First-principles data

| Formula | Symmetry | System | Functional | Remark | Result | experiment |
|---|---|---|---|---|---|---|
| AlO4Ta | Cmc21 | - | mBJ | - | computed Eg^dir 4.441 eV | - |
| tetragonal S2Si | I-42d | -0.75% biaxial strain in the (001) plane | GW (G0W0 from PBE) | - | computed Eg^dir 4.084 eV | - |
| AlC4SnTa6 | P-6m2 | - | DFT (PBEsol) | - | density of states within about 0.4 eV of the Fermi energy 0.344 states/eV per atom | - |
| CaO3Ru | Imma | - | HSEsol | - | computed bandgap 0.00 eV | CaO3Ru (Pnma): band gap 0 eV (a metal, no gap) |
| Au3PdSn | P3m1 | -0.75% biaxial strain in the (0001) plane | DFT (r2SCAN) | - | computed bandgap 0.00 eV | - |
| maldonite (Au2Bi) | - | - | PET-MAD-S 1.6 (machine-learned potential) | - | atomic volume 21.6 Å³/atom | volume 20.87 Å³/atom (diffraction) |
| W2S3Se | - | sheet, +1% uniaxial strain along a shortest lattice vector | Stillinger-Weber (force field) | - | strain energy Es 1.103 meV/atom; uniaxial stress (tension positive) 1.203 N/m | - |
| ordered IrGe0.5Si0.5 | Pmn21 | - | DFT (PBEsol) | - | ΔHf -0.51 eV per atom | - |
| Mn7O12Sn | R-3 | - | PBE+U | - | maximum local spin moment 4.010 μB | - |
| Li2NbO4Zn | P-6m2 | - | PET-OMat-S (machine-learned potential) | - | incompressibility 114 GPa | - |
| IrO6Sr2V | I4/m | +1% biaxial strain in the (110) plane | RPBE | - | computed Eg^dir 0.253 eV | - |
| Nb2O5 | P2/m | - | MACE-MPA-0 (machine-learned potential) | doubtful | ΔE relative to I4/mmm -120.2 meV/atom | - |